First-principles data

Ca2MgN6C6O6 (R-3) was studied in HISS, where its average volume per atom equals 10 Å³ per atom.
PbRhCl6 (R-3m) was studied in AM05, where its DOS within ~0.2 eV of E$_{F}$ equals 0.519 states/eV per atom.
Ga2BP3 (P3m1) (-2.4% uniaxial strain along [0001]) was studied in B3LYP, where its calculated E$_{g}$^dir equals 2.056 eV.
YScN$_{2}$ (Pmmn) (+1.5% equibiaxial strain in (001)) was studied in DFT (PBEsol), where its energy difference ΔE with respect to the unstrained lattice equals 6.978 meV per atom and its avg. in-plane stress (+ = tension) equals 5.991 GPa.
Within MACE-MPA-0 (machine-learned potential), KLi4NBr2 (R-3m) (remark: without LO-TO splitting) is found to have a maximum zone-center phonon frequency (no LO-TO splitting) of 684 cm-1.
Within DFT-LDA, LiHfPdGa (F$\bar{4}$3m) (lattice fixed to that of LiTiPdGa) is found to have a calculated E$_{g}$^dir of 1.756 eV.
Within MACE-MPA-0 (machine-learned potential), Hf$_{4}$PtZn (Cmmm) is found to have an average volume per atom of 20 Å³ per atom.
Within BLYP, La$_{4}$Ga$_{2}$O (I4/mmm) is found to have an average volume per atom of 29 Å³ per atom.
K$_{4}$CdAs$_{2}$ (R$\bar{3}$m) was studied in WC, where its average volume per atom equals 38 Å³ per atom. In the lab, it shows a volume of 38.42 Å³/atom (diffraction).
Within PET-MAD-S 1.6 (machine-learned potential), half-Heusler LiCdSb is found to have a formation energy per atom of -0.5 eV per atom.
Within r2SCAN meta-GGA, delafossite PdCoO$_{2}$ (R$\bar{3}$m) (+1.2% equibiaxial strain in (0001)) is found to have a lowest ω$_{opt}$(Γ) (< 0 if imaginary) of 162.2 cm-1.
Within PBEsol+DMFT, Sm$_{3}$CoSn (Pm$\bar{3}$m) is found to have a long-time d-shell moment in the paramagnet (maximum over sites) of 0.067 μ_B, a highest instantaneous on-site magnetic moment of the d electrons of 1.352 μ_B and a mass enhancement m*/m of 1.032.
Ni$_{2}$Te (Cmcm) (+1.5% equibiaxial strain in (010)) was studied in r2SCAN meta-GGA, where its DOS within ~0.2 eV of E$_{F}$ equals 1.071 states/eV per atom.
Within DFT (PBEsol), Ti$_{4}$Ta$_{4}$CrMo (P$\bar{1}$) (-2.4% equibiaxial strain in (001)) is found to have a lowest ω$_{opt}$(Γ) (< 0 if imaginary) of 91.06 cm-1.
CdMg$_{3}$O$_{4}$ (P$\bar{4}$m2) was studied in r2SCAN meta-GGA, where its formation energy per atom equals -2.4 eV per atom.
Within PBEsol on HSE06 bands + spin-orbit coupling, TiSiC$_{2}$ (R3m) (at p = 4.5 GPa) is found to have a hole mobility μ$_{h}$ at 300 K (averaged over directions) of 53.84 cm² V⁻¹ s⁻¹, a basal-plane hole mobility at 300 K of 35.37 cm² V⁻¹ s⁻¹ and a hole drift mobility μ$_{p}$ (∥ c, T = 300 K) of 90.77 cm² V⁻¹ s⁻¹.
Hf$_{3}$BN$_{2}$ (Immm) (-2.25% equibiaxial strain in (001)) was studied in HSE06 hybrid DFT, where its calculated VBM–CBM gap equals 0.0 eV.
Li$_{3}$TaO$_{4}$ (C2/m) (-3% (001) biaxial strain, out-of-plane dimension fixed) was studied in DD-PBE0, where its calculated E$_{g}$^dir equals 4.450 eV. Measurements on unstrained Li3TaO4 (alloy, Fm-3m) find a smallest direct gap of 4.95 eV (diffuse reflectance).
Ni$_{2}$InSn (P6$_{3}$/mmc) was studied in LAK, where its formation energy per atom equals 0.0 eV per atom.
Mg$_{3}$Mn$_{3}$Se$_{4}$Te$_{2}$ (P3m1) (lattice fixed to that of Mg$_{3}$Zn$_{3}$Se$_{4}$Te$_{2}$) was studied in DFT-LDA, where its magnetic moment per atom equals 1.2 μB per atom.
CAl$_{4}$Cl$_{6}$O (R3m) was studied in rVV10, where its lowest ω$_{opt}$(Γ) (< 0 if imaginary) equals -87.19 cm-1.
Li$_{2}$AgAuSnS$_{4}$ (I222) was studied in DFT (PBEsol), where its average volume per atom equals 21 Å³ per atom.
BeCd2Zn3Te6 (P3m1) was studied in HSE06 hybrid DFT, where its calculated E$_{g}$^dir equals 1.803 eV.
Sn$_{2}$Si$_{3}$C$_{4}$Ge (R3m) (at p = 1.5 GPa) was studied in DFT-LDA, where its average volume per atom equals 14 Å³ per atom.